Computed values

SOGGA predicts that tetragonal YC2 (-1% biaxial strain in the (001) plane) (remark: without LO-TO splitting) has an ω_max(Γ) of 1631 cm^-1. LAK predicts that YAl (Pm-3m) has a calculated VBM–CBM gap of 0.0 eV. DFT (r2SCAN) gives monoclinic ordered MgZnSn0.5Ge0.5O4 (C2/m, monoclinic) a maximum phonon frequency at Γ (simulation cell) of 686.5 cm^-1 and an energy relative to the composition-weighted average of MgZnSnO4 and MgZnGeO4 in their Imma forms of 10.24 meV atom⁻¹. HISS predicts that tetragonal Fe3Cu4Ga (P4/mmm, tetragonal) (on the lattice of Fe3Co4Ga) has a density of states within about 0.2 eV of the Fermi energy of 0.251 states/eV per atom, a near-EF spin polarization of -24.97 % and a maximum site-projected spin moment of 3.419 μB. DFT (r2SCAN) gives rhombohedral Zn3MoO6 (R3, rhombohedral) (+1% biaxial strain in the (0001) plane) a lowest optical phonon frequency at Γ (imaginary shown as negative) of 61.86 cm^-1, an ε∞ (isotropic average) of 5.340, a static refractive index n(0) averaged over directions of 2.311 and a birefringence (ne − no) of -0.130. DFT (PBEsol) gives tetragonal MgIn2Se4 (I-42m, tetragonal) a formation energy from the elements of -0.7 eV per atom. DFT (r2SCAN) gives rhombohedral NaBaCaAgBr6 (R3, rhombohedral) (remark: doubtful: the cell and its end members may not have kept one structure) an energy relative to the composition-weighted average of NaCa2AgBr6 and NaBa2AgBr6 in their R3 forms of 6.179 meV atom⁻¹. DFT (PBEsol) predicts that triclinic Ba2LaRuO6 (P-1, triclinic) (-0.5% biaxial strain in the (100) plane) (remark: not the ground state; without LO-TO splitting) has an ω_max(Γ) of 733 cm^-1. hybrid DFT (HSE06) predicts that rhombohedral Ta2Nb5 (R-3m, rhombohedral) has a calculated VBM–CBM gap of 0.0 eV. DFT (r2SCAN) predicts that hexagonal LaPdPb (P6_3mc, hexagonal) has a cell volume per atom of 26 Å³/atom. In experiments on unstrained CuAlBr4 (P-42c), the optical gap is 4.39 eV (powder, diffuse reflectance onset). DFT-LDA predicts that CuAlBr4 (I-4) (on the lattice of CuAlCl4) has a calculated lowest direct band-gap energy E_dir of 2.615 eV. When TiO2 (P21/c) is measured, the volume is 8.68 Å³/atom (diffraction). mBEEF predicts that baddeleyite-type TiO2 (P2_1/c, monoclinic) has a cell volume per atom of 10 Å³/atom.